Calculated properties

crystal, space group, case, theory, remark, result, measured
Zr2CuAg3Si4, C222, -, optPBE-vdW, -, density of states within about 0.4 eV of the Fermi level 0.337 states/eV per atom; energy of mixing from ZrCu2Si2 and ZrAg2Si2 in the I4/mmm structure 19.88 meV/atom, -
Au5Sn, R32, "Pb substituting for Sn, 1 in 4", r²SCAN, -, density of states within about 0.4 eV of the Fermi level 0.257 states/eV per atom, -
Zn3CuAgLa, P-6m2, -, r²SCAN, -, density of states within about 0.4 eV of the Fermi level 0.471 states/eV per atom, -
ZrCo2Zn, P4/mmm, "neutral Zr-on-Zn antisite, 32-atom cell", LDA, -, density of states within about 0.4 eV of the Fermi level 0.424 states/eV per atom, -
Ga8Ge, C2/m, -, r²SCAN, -, density of states within about 0.4 eV of the Fermi level 0.360 states/eV per atom, -
Ag4Lu, C2/m, "neutral Lu_Ag defect, 30 atoms per supercell", HSE06, -, density of states within about 0.4 eV of the Fermi level 0.256 states/eV per atom, -
Zn2Ni3B, C2/m, "P_B defect, substituted fraction x = 1/6", HISS, -, density of states within about 0.4 eV of the Fermi level 0.271 states/eV per atom, -
SnGa2Ca, Pnma, -, PBEsol, -, density of states within about 0.4 eV of the Fermi level 0.286 states/eV per atom, -
anti-ThCr2Si2-type BiLa2O2, -, -, r2SCAN+D3(BJ), -, density of states within about 0.4 eV of the Fermi level 0.165 states/eV per atom, -
GaAgSc, P-6m2, "Pd_Ag defect, 16.7% Pd substitution", optB88-vdW, -, density of states within about 0.4 eV of the Fermi level 0.647 states/eV per atom, -
AlPt2, Pnma, -, mBEEF, -, density of states within about 0.4 eV of the Fermi level 0.361 states/eV per atom, -
Cu2USi2, I4/mmm, -, PBEsol, -, density of states within about 0.4 eV of the Fermi level 1.305 states/eV per atom; spin polarisation near the Fermi level 67.00 %; largest spin moment on one atom 1.907 μB, "ordered moment = 2 μB (for U, neutron powder diffraction)"
CoCrHf, Amm2, "Mn_Co defect (next to 2 Co, 4 Cr and 6 Hf), substituted fraction x = 1/12", PBEsol, -, density of states within about 0.4 eV of the Fermi level 1.102 states/eV per atom, -
TaSi2 (tantalum disilicide), P3112, -, LAK, -, density of states within about 0.4 eV of the Fermi level 0.276 states/eV per atom, -
Sn2Ni, Pnma, -, HISS, -, density of states within about 0.4 eV of the Fermi level 0.376 states/eV per atom, -
L12 AuCu3, Pm-3m, "Ni substituting for Au, 1 in 8", HISS, -, density of states within about 0.4 eV of the Fermi level 0.201 states/eV per atom, -
ReMoS3Se, Pmm2, -, HISS, -, density of states within about 0.4 eV of the Fermi level 0.363 states/eV per atom, -
ordered W0.5Mo0.5Si, P4mm, "neutral Mo_W defect, 32 atoms per supercell", r²SCAN, -, density of states within about 0.4 eV of the Fermi level 0.311 states/eV per atom, -
Cu12Ca, C2/m, "neutral V_Cu defect (site 3 of 3), 26 atoms per supercell", r²SCAN, -, density of states within about 0.4 eV of the Fermi level 0.309 states/eV per atom, -
Nb3Ti2Ge3, P63/mcm, "Hf_Ti defect, substituted fraction x = 1/8", PBEsol, -, density of states within about 0.4 eV of the Fermi level 0.877 states/eV per atom, -
Hf5YN6, C2/m, "neutral N_i defect, 36 atoms per supercell", r2SCAN+SOC, -, density of states within about 0.4 eV of the Fermi level 0.226 states/eV per atom, -
TiZr4Hf3N8, R-3m, "Se_N defect (next to 3 Hf and 3 Zr), substituted fraction x = 1/16", HISS, -, density of states within about 0.4 eV of the Fermi level 0.275 states/eV per atom, -
NiCuAl2, Fm-3m, -, PBEsol, -, density of states within about 0.4 eV of the Fermi level 0.232 states/eV per atom, -
beta-molybdenum diboride, R-3m, "Zr_Mo defect, substituted fraction x = 1/8", r²SCAN, -, density of states within about 0.4 eV of the Fermi level 0.261 states/eV per atom, -
AlPtO4, I41md, -, PBEsol, "doubtful: the average over energy may be far from the value at the Fermi level itself, and can even change the other way", density of states within about 0.4 eV of the Fermi level 0.445 states/eV per atom, -
Pt6VTa, Pmm2, -, PBEsol, -, density of states within about 0.4 eV of the Fermi level 0.721 states/eV per atom; energy of mixing from VPt3 and TaPt3 in the Pmmn structure 4.905 meV/atom, -
ZrIrCoZn, F-43m, "Fe substituting for Ir, 1 in 8", r²SCAN, "doubtful: a missing or small moment may come from starting with too little spin, or none", density of states within about 0.4 eV of the Fermi level 0.316 states/eV per atom, -
MgZn2-type Tc2Sc, -, "Mg_Sc defect, substituted fraction x = 1/12", HSE06, -, density of states within about 0.4 eV of the Fermi level 0.589 states/eV per atom, -
Mo6WTa5, Immm, -, PBEsol, -, density of states within about 0.4 eV of the Fermi level 0.603 states/eV per atom, -
MgTi3N, R-3m, -, SG4, -, density of states within about 0.4 eV of the Fermi level 0.742 states/eV per atom, -
spinel manganese ferrite, -, -, HSE03, -, density of states within about 0.4 eV of the Fermi level 0.003 states/eV per atom; largest spin moment on one atom 4.330 μB, "ordered moment = 4.6 μB (spinel, for Mn, 4.2 K, tetrahedral A site, neutron diffraction)"
Sn4Au3Ba2As, P-4m2, -, HSE06, -, density of states within about 0.4 eV of the Fermi level 0.338 states/eV per atom, -